Simulation summary

According to GW (G0W0 from PBE), KBe2BO3F2 (R32) (at 10 GPa) has a calculated band gap of 11.31 eV. In the lab, KBe2BO3F2 (R32) at ambient pressure shows an optical gap of 8.43 eV (UV absorption edge).

At the GLLB-SC level, Pb3ZrTi2O9 (No. 25) (biaxial ε_∥ = +3%, (010) plane) shows a hole mass (harmonic mean over directions) of 0.681 m_e.

At the r2SCAN level, FeNb2VO8 (No. 44) shows a largest spin moment on one atom of 4.100 μB.

According to GFN1-xTB (tight binding), GeSi2N4 (No. 11) (uniaxially strained by -0.5% along [001]) has a hole mass (harmonic mean over directions) of 2.043 m_e, an energy relative to the unstrained cell of 0.195 meV/atom and a uniaxial stress, positive in tension of -1.049 GPa.

According to PBEsol, La2MnSb4 (P-4m2) has a density of states within about 0.4 eV of the Fermi level of 0.496 states/eV per atom and a largest spin moment on one atom of 3.177 μB.

At the rev-vdW-DF2 level, CdCoCl4 (C2/m) (+1.2% biaxial strain in the (100) plane) shows a lattice constant a of 11.48 Å, a lattice constant b of 3.704 Å, a lattice constant c of 6.559 Å, a density of 3.804 g/cm³, a mean distance to the nearest neighbour of 2.485 Å and a shortest distance from Co to its first shell of neighbours of 2.447 Å.

At the PBEsol level, Ba2ZrHfO6 (No. 123) shows a formation energy of -3.44 eV/atom.

At the HSEsol level, Zn4SnSiO8 (No. 216) (shear strain of +1.2% between the [110] and [001] directions) shows a calculated smallest direct gap of 3.215 eV.